Experimentally, SrCoO3 (Pm-3m) has an ordered moment of 2.5 μB (cubic perovskite, single crystal, for Co, high-pressure synthesis). According to DFT-LDA, cubic perovskite SrCoO3 has an average DOS within approximately ±0.2 eV of the Fermi level of 0.693 states/eV per atom, a spin polarisation in the vicinity of the Fermi level of -74.86 % and a maximum spin magnetic moment on a single atom of 1.821 Bohr magnetons.

Measurements on unstrained Ni (Fm-3m) find an ordered moment of 0.6 μB (for Ni, reduced to saturation at 0 K). According to GGA-PBEsol, hexagonal close-packed Ni (-1.6% biaxial strain in the (11-20) plane) has an average DOS within approximately ±0.2 eV of the Fermi level of 1.975 states/eV per atom, a Fermi velocity averaged over the Fermi surface of 2.118 10⁵ m/s, a spin polarisation in the vicinity of the Fermi level of -82.93 %, a maximum spin magnetic moment on a single atom of 0.624 Bohr magnetons, a strain energy Es of 6.465 meV atom⁻¹ and a mean in-plane stress σ∥ (positive = tensile) of -5.859 GPa.

According to GGA-PBE, tetragonal Al2 Co1 Ru1 [P4/mmm] has an average DOS within approximately ±0.2 eV of the Fermi level of 0.578 states/eV per atom and a Fermi velocity averaged over the Fermi surface of 3.803 10⁵ m/s.

According to DFT-LDA, hexagonal Mo1 N2 Zr1 [P-6m2] (+1.5% biaxial strain in the (0001) plane, other dimensions held) has an average DOS within approximately ±0.2 eV of the Fermi level of 0.280 states/eV per atom.

At the r²SCAN level, hexagonal Ge2 Ti1 Zr1 [P-6m2] (started as P-6m2) shows an average DOS within approximately ±0.2 eV of the Fermi level of 0.210 states/eV per atom and a Fermi velocity averaged over the Fermi surface of 3.943 10⁵ m/s.

According to DFT-LDA, IrPdGeSi [Pm] has an average DOS within approximately ±0.2 eV of the Fermi level of 0.192 states/eV per atom.

At the RPBE level, cubic As1 Ga1 Mg3 [Pm-3m] shows an average DOS within approximately ±0.2 eV of the Fermi level of 0.604 states/eV per atom, a GH of 12.51 GPa, a polycrystalline Young's modulus (Hill) of 33.30 GPa, an elastic modulus C11 of 67.64 GPa, an elastic modulus C12 of 15.51 GPa and an elastic modulus C44 of 7.28 GPa.

According to GGA-PBE, tetragonal Ba2 Ni1 O6 V1 [P4/mmm] has an average DOS within approximately ±0.2 eV of the Fermi level of 0.525 states/eV per atom, a spin polarisation in the vicinity of the Fermi level of -74.75 % and a maximum spin magnetic moment on a single atom of 0.972 Bohr magnetons.